First-principles data

According to RS-DDH, Zn₃Cd₂Se₅ (No. 119) (+2.4% (001) biaxial strain) has a calculated band gap Eg of 1.80 eV.
According to PET-OMat-S (machine-learned potential), GaZn₃Y₄ (No. 166) (+2.4% [1-100] uniaxial strain) has an average volume per atom of 23.2 Å³ per atom.
According to MS-B86bl, Pr2O2S (P-3m1) (remark: doubtful: the cell isn't fully relaxed) has an average volume per atom of 18.7 Å³ per atom.
At the r2SCANh level, Na2TaVS4 (P-6) (remark: doubtful: it includes the strain energy of another functional's geometry) shows a total-energy difference E − E(ordered P-6m2) of -6.856 meV atom⁻¹.
According to TM, NiCo₈ (No. 139) has a density of states within about 0.2 eV of the Fermi energy of 1.097 states/eV per atom, a spin polarization near the Fermi level of -73.05 % and a maximum site-projected spin moment of 1.755 μ_B.
At the DFT (r2SCAN) level, InFeGaF6 (C2) (spins parallel) shows a total magnetic moment per atom of 0.44 Bohr magnetons per atom.
According to DFT (LDA), Ti3SnC (Pm-3m) has a calculated band gap Eg of 0.00 eV.
According to r2SCAN+SOC, Mn₃TaHf₂ (No. 166) has a total magnetic moment per atom of 0.68 Bohr magnetons per atom.
At the DFT (PBEsol) level, ScHfFeGe2 (C2/m) shows a formation energy of -0.71 eV per atom.
At the HSE12 level, MnN (I4/mmm) (+2% biaxial strain in the (001) plane, other dimensions held) shows a maximum site-projected spin moment of 3.666 μ_B. In experiments on unstrained MnN (theta-MnN, tetragonally distorted NaCl type, I4/mmm), the ordered moment is 3.3 μB (for Mn, 300 K, neutron powder diffraction).
At the DFT (PBEsol) level, zircon-type YbAsO₄ (+3% [001] uniaxial strain) (remark: 4f levels left out) shows an elastic strain energy of 9.037 meV atom⁻¹ and an axial stress under uniaxial loading (tensile positive) of 7.563 GPa.
According to vdW-DF3-opt1, InCuIrTi (No. 216) (-1.6% (111) biaxial strain) has a calculated band gap Eg of 0.00 eV.